Simulation summary

TaSn4S8Se2 (P3m1) by HSE06 (remark: doubtful: it includes the strain energy of another functional's geometry) → heat of formation -0.5 eV/atom
KAgC2 (P4_2/mmc) by HSE06 → computed bandgap energy 3.1 eV
SiH2Br2 (C2/c) by rVV10 (remark: doubtful) → electron effective mass m* 0.56 mₑ
KScS2 (C2), cell parameters taken from KAlS2 by vdW-DF → computed bandgap energy 2.0 eV
NpAl2 (Fd-3m) by HSEsol → net spin moment 1.5 μB per atom; vs experimental value: saturation moment per atom 0.533 μB (0 K)
SrZrO3 (Pnma) by r2SCAN → electron effective mass m* 0.70 mₑ
Nb2Sn3SSe9 (P3m1), +1.5% (0001) biaxial strain by LDA → density of states within about 0.4 eV of the Fermi energy 0.334 states/eV per atom
Sc2HfZr2Co2 (P1), uniaxial [100] strain of -2% by PET-OMat-S (machine-learned potential) → strain energy per atom 2.112 meV/atom, uniaxial stress (+ tensile, − compressive) -1.679 GPa
Ba2UZnO6 (Fm-3m), +3% (001) biaxial strain by r²SCAN+rVV10 → strain energy per atom 12.56 meV/atom, average in-plane stress (tensile positive) 4.282 GPa
stannite-type Cu2ZnSiS4, -0.8% (110) biaxial strain by PBEsol → median ħω of optical transitions 5.358 eV, strain energy per atom 1.213 meV/atom, average in-plane stress (tensile positive) -1.281 GPa
CaPd5AlGa (Cmmm) by MS2 → computed bandgap energy 0.0 eV
MoSeTe (Pm), -1.5% (001) biaxial strain by rev-vdW-DF2 → density of states within about 0.4 eV of the Fermi energy 0.321 states/eV per atom, strain energy per atom 5.038 meV/atom, average in-plane stress (tensile positive) -2.381 GPa
AgRhGeS4 (Imma) by r2SCAN → cell parameter a 7.198 Å, unit-cell edge length b 7.268 Å, length of lattice vector c 10.05 Å, ρ 5.200 g cm⁻³, mean nearest-neighbour (NN) spacing 2.390 Å
Hf4SnS7Se3 (P3m1) by r²SCAN+rVV10 → computed direct gap E_g,dir 1.628 eV
FePt12In3 (P4/mmm) by PBEsol → transverse wave speed c_T in a polycrystalline solid 2.048 km/s, Debye characteristic temperature from elastic data 274.9 K
InGa3S4 (R3m), at p = 8 GPa by PET-OMAD-S+D3(BJ) (machine-learned potential) → mean atomic volume 19 Å³/atom
Cd2SnZn2Te5 (Cm), Cm ordered phase, 53% dissimilar pairs by HSE06 (remark: doubtful: it includes the strain energy of another functional's geometry) → E − E(Imm2 ordering) 2.600 meV/atom
RbUO3Cl (P2_1/m) by PBEsol → mean atomic volume 21 Å³/atom; vs experimental value: volume 20.88 Å³/atom (296 K, diffraction)
ZnWO4 (P2/c), +2% (010) biaxial strain by HSE06 → cell parameter a 4.799 Å, unit-cell edge length b 5.629 Å, length of lattice vector c 5.029 Å, ρ 7.659 g cm⁻³, mean nearest-neighbour (NN) spacing 1.879 Å, minimum first-shell distance around O 1.789 Å; vs experimental value: ZnWO4 (wolframite, P2/c): a = 4.68, b = 5.712, c = 4.933 Å (powder x-ray diffraction, on the paper's own axes); unstrained ZnWO4 (sanmartinite, P2/c): density 7.872 g/cm³ (X-ray density)
Ag2Au (P-3m1) by PET-OMat-S (machine-learned potential) → bulk modulus 101 GPa
Ge3Bi2Se6 (R3m), at p = 1.5 GPa by rev-vdW-DF2 → mean atomic volume 25 Å³/atom
Ga3BP4 (Amm2) by HSE06 → cell parameter a 3.687 Å, unit-cell edge length b 7.401 Å, length of lattice vector c 10.54 Å, ρ 3.969 g cm⁻³, mean nearest-neighbour (NN) spacing 2.175 Å
RhAgNiAl5 (P3m1) by mBEEF → density of states within about 0.2 eV of the Fermi energy 0.227 states/eV per atom
4H-ZnS, +1% (11-20) biaxial strain by evGW@r²SCAN → E_onset (α = 10 μm⁻¹) 5.104 eV, reflectance at 589 nm 15.12 %, optical constant n at 589 nm 2.273, k (589 nm) 0.000, optical constant n at 193 nm 3.147, k (193 nm) 0.927; vs experimental value: unstrained ZnS (phase not stated): refractive index 2.36 (at 600 nm)